Computed values

When NaLaMn2O6 [P4/mmm] (uniaxial strain ε = +0.8% along [110]) is calculated with PBEsol (remark: not the ground state), the length of lattice vector a is 3.757 Å, the c lattice constant is 7.577 Å, the theoretical density is 5.711 g/cm^3, the mean nearest-neighbour distance is 2.019 Å, the shortest bond length from La to its first coordination sphere is 2.583 Å and the first-shell La bond distance (max.) is 2.670 Å.

When Ge7C [P3m1] (+0.8% biaxial strain parallel to (0001)) is calculated with r2SCAN, the length of lattice vector a is 3.856 Å, the c lattice constant is 12.66 Å, the theoretical density is 5.298 g/cm^3, the mean nearest-neighbour distance is 2.292 Å, the shortest bond length from C to its first coordination sphere is 2.015 Å and the first-shell C bond distance (max.) is 2.300 Å.

When chalcopyrite CuAlSe2 is calculated with PBEsol, the length of lattice vector a is 5.562 Å, the c lattice constant is 11.04 Å, the theoretical density is 4.835 g/cm^3 and the mean nearest-neighbour distance is 2.398 Å. Experiment gives CuAlSe2 (I-42d) a = 5.6, c = 10.9 Å (experimental value quoted from Hahn et al.) and a density of 4.7 g/cm³ (chalcopyrite).

When LiGaCl4 [C2/m] (uniaxial strain ε = -1.5% along [010]) is calculated with PBE+D3(BJ), the length of lattice vector a is 11.88 Å, the cell length b is 3.502 Å, the c lattice constant is 6.138 Å, the theoretical density is 2.894 g/cm^3, the mean nearest-neighbour distance is 2.381 Å and the shortest bond length from Ga to its first coordination sphere is 2.299 Å.

We ran PBEsol on VPtNi [Imm2] (uniaxial strain ε = +1% along [100]) and found that its length of lattice vector a is 2.679 Å, its cell length b is 3.591 Å, its c lattice constant is 7.921 Å, its theoretical density is 13.28 g/cm^3, its mean nearest-neighbour distance is 2.572 Å and its shortest bond length from V to its first coordination sphere is 2.560 Å.

When In2B3N5 [Fmm2] (at 1.5 GPa) is calculated with rev-vdW-DF2, the length of lattice vector a is 6.118 Å, the cell length b is 14.24 Å, the c lattice constant is 5.128 Å, the theoretical density is 4.938 g/cm^3, the mean nearest-neighbour distance is 1.572 Å and the shortest bond length from In to its first coordination sphere is 1.977 Å.

We ran PBEsol on ZrNb3 [Cmmm] (+1.2% biaxial strain in the (001) plane) and found that its length of lattice vector a is 3.337 Å, its cell length b is 4.836 Å, its c lattice constant is 9.200 Å, its theoretical density is 8.274 g/cm^3, its mean nearest-neighbour distance is 2.785 Å and its shortest bond length from Zr to its first coordination sphere is 2.938 Å.

When GaAlNP [Cm] is calculated with r2SCAN, the length of lattice vector a is 13.00 Å, the cell length b is 3.500 Å, the c lattice constant is 8.268 Å, the theoretical density is 3.899 g/cm^3, the mean nearest-neighbour distance is 2.054 Å and the conventional unit cell angle β is 105.8 °.